rVV10 predicts that SrIn₂As₂ (P6₃/mmc) has an average volume per atom of 29.7 Å3/atom.
In the lab, Cu2ZnSnSe4 (I-42m) shows a volume of 22.93 Å³/atom (diffraction). revPBE predicts that stannite-type CZTSe has an average volume per atom of 24.6 Å3/atom.
As measured, HoN (Fm-3m) has a volume of 14.47 Å³/atom (diffraction). MS2 predicts that rock-salt holmium nitride has an average volume per atom of 14.1 Å3/atom.
Experiment gives AgNbO3 (Pbcm) a volume of 12.15 Å³/atom (292 K, diffraction). vdW-DF3-opt2 predicts that AgNbO3 (Pbcm) has an average volume per atom of 12.2 Å3/atom.
Experimentally, PdPb2 (I4/mcm) has a volume of 22.95 Å³/atom (diffraction). revTPSS predicts that PdPb₂ (I4/mcm) has an average volume per atom of 22.9 Å3/atom.
In the lab, GdSi (Pnma) shows a volume of 22.12 Å³/atom (diffraction). optB88-vdW gives GdSi (Pnma) an average volume per atom of 22.4 Å3/atom.
Experimentally, YbCl2 (Pbca) has a volume of 25.61 Å³/atom (diffraction). r2SCAN+D4 predicts that YbCl₂ (ytterbium(II) chloride) (Pbca) has an average volume per atom of 24.5 Å3/atom.
In experiments on ZnTa2O6 (Pbcn), the volume is 11.32 Å³/atom (diffraction). HSE06 gives trirutile zinc tantalate an average volume per atom of 11.5 Å3/atom.
vdW-DF-cx predicts that HgCr₂S₄ (mercury chromium sulfide) (Fd3̄m) has an average volume per atom of 19.0 Å3/atom.
As measured, YbAs (Fm-3m) has a volume of 23.12 Å³/atom (diffraction). BEEF-vdW gives YbAs (Fm-3m) an average volume per atom of 25.4 Å3/atom.
RPBE predicts that Heusler Ni₂NbGa has an average volume per atom of 13.7 Å3/atom.
As measured, ThOTe (P4/nmm) has a volume of 21.47 Å³/atom (diffraction). MS2 predicts that ThOTe (thorium oxytelluride) (P4/nmm) has an average volume per atom of 21.1 Å3/atom.